Simulation summary

HSE06 run on monoclinic Mg₃TaNb₂N₆ [C2/m, no. 12] (remark: doubtful: it includes the strain energy of another functional's geometry) finished: heat of formation = -1.10 eV/atom
HSE06 run on monoclinic In₄NSb₂As [Cm, no. 8] finished: computed band gap = 0.00 eV
HSE06 run on monoclinic ordered Mg₂In₀.₅Ga₀.₅AsN₄ [Pm, no. 6], keeping the Mg₄InGaSb₂N₈ lattice finished: computed band gap = 2.65 eV
DD-PBE0+SOC run on tetragonal Ga₂Te₅ [I4/m, no. 87], +2.4% shear deformation between [001] and [110] finished: computed minimum direct band gap = 1.392 eV; vs experiment: Ga2Te5 (I4/m): smallest direct gap = 1.36 eV (film, optical absorption corrected for scattering)
PBEsol run on K3H2Br [P-3m1] finished: static relative permittivity = 7.4
r2SCAN+D3(BJ) run on orthorhombic SrHfO₃ [Cmcm, no. 63], (010) plane strained biaxially by +3%, remaining dimensions unchanged finished: computed band gap = 4.36 eV; vs experiment: unstrained SrHfO3 (cubic perovskite, Pm-3m): band gap = 6.1 eV
PET-OMAD-S (machine-learned potential) run on tetragonal AgAlSiSe₄ [I4̄, no. 82], +2% [001] uniaxial strain, lateral dimensions fixed finished: E_strained − E_unstrained = 1.735 meV/atom, uniaxial stress σ (positive in tension) = 1.142 GPa
PBEsol run on tetragonal EuAgTeF [P4/nmm, no. 129], keeping the EuAgSeF lattice (remark: without LO-TO splitting) finished: top zone-centre optical mode = 290 cm⁻¹
TASK run on monoclinic ordered CdSiP₁.₅As₀.₅ [C2, no. 5] finished: hole effective mass (harmonic mean over directions) = 0.289 mₑ
HSE06 run on NbCd2Ag [P4/mmm] finished: electronic DOS in a window of about ±0.2 eV centered on the Fermi energy = 0.383 states/eV per atom, average electron speed at the Fermi level = 6.536 10⁵ m/s
HSE06 run on La2Fe2Al2C [C2/m], +1.6% biaxial strain in the (001) plane, other dimensions held finished: lowest zone-centre optic mode frequency (negative when imaginary) = 103.8 cm⁻¹
HSE06 run on CdGaSbTe [R3m], +0.75% biaxial strain in the (0001) plane finished: volume per atom = 32.3 Å^3/atom
PET-MAD-S 1.6 (machine-learned potential) run on rhombohedral Y₂SbTe [R3̄m, no. 166] finished: heat of formation = -1.52 eV/atom
MS2 run on tetragonal NaGaSi [P4/nmm, no. 129] (remark: doubtful) finished: electronic DOS in a window of about ±0.2 eV centered on the Fermi energy = 0.112 states/eV per atom
rVV10 run on monoclinic NbTe₂ [C2/m, no. 12] finished: volume per atom = 27.6 Å^3/atom; vs experiment: volume = 26.20 Å³/atom (diffraction)
BEEF-vdW run on rhombohedral Ga₅N₂As₃ [R3m, no. 160] finished: heat of formation = -0.07 eV/atom
PBEsol run on tetragonal Fr₂NaH₃ [I4/mmm, no. 139] finished: heat of formation = -0.07 eV/atom
HSE06 run on ZrTaSi2O7 [C2] (remark: doubtful: a missing or small moment may come from starting with too little spin, or none) finished: computed band gap = 0.00 eV
PET-OMAD-S (machine-learned potential) run on RhGe2 [Fm-3m] finished: bulk modulus B0 = 134 GPa
HLE17 run on monoclinic SrTiF₅ [C2/c, no. 15] finished: maximum site-projected spin moment = 0.953 μ_B
HISS+SOC run on tetragonal LaNiZnGe₂ [I4̄m2, no. 119], keeping the LaPdZnGe₂ lattice finished: computed band gap = 0.00 eV
rVV10 run on ZnN6 [P21/c], +1% biaxial strain in the (001) plane finished: computed band gap = 3.33 eV
LDA run on tetragonal HfZrZnIn [P4mm, no. 99], keeping the HfTiZnIn lattice finished: electronic DOS in a window of about ±0.2 eV centered on the Fermi energy = 0.683 states/eV per atom, average electron speed at the Fermi level = 3.556 10⁵ m/s
r²SCAN run on Rb5KSOTe [P4mm] finished: volume per atom = 45.2 Å^3/atom
PBEsol run on Sr6AlFeO2 [Fm-3m] (remark: doubtful) finished: electronic DOS in a window of about ±0.4 eV centered on the Fermi energy = 0.973 states/eV per atom, maximum site-projected spin moment = 2.760 μ_B
PBEsol run on trigonal BaLuO₆I [P312, no. 149] finished: heat of formation = -2.01 eV/atom
PBEsol run on tetragonal Ca₃Mg₂Al [P4/mmm, no. 123] finished: bulk modulus B0 = 30 GPa
TM run on tetragonal FeCo₂NiN [P4/mmm, no. 123], keeping the FeCo₂PdN lattice finished: electronic DOS in a window of about ±0.2 eV centered on the Fermi energy = 0.725 states/eV per atom, spin polarization around the Fermi energy = -66.68 %, maximum site-projected spin moment = 2.683 μ_B
LMBJ run on hexagonal BaPdO₃ [P6₃mc, no. 186], +2.4% [112̄0] uniaxial strain, lateral dimensions fixed finished: computed minimum direct band gap = 3.013 eV
PBEsol run on monoclinic Ga₄Al₂N₄SbP [Cm, no. 8], biaxially strained by -1.5% in the (100) plane finished: lowest zone-centre optic mode frequency (negative when imaginary) = 84.87 cm⁻¹
HSE06 run on ZnPbSb2 [I-42d] finished: computed band gap = 0.00 eV
MEAM (force field) run on MoPt2-type VPt2 [Immm], +2% biaxial strain in the (001) plane finished: volume per atom = 14.7 Å^3/atom; vs experiment: unstrained VPt2 (Immm): volume = 14.39 Å³/atom (diffraction)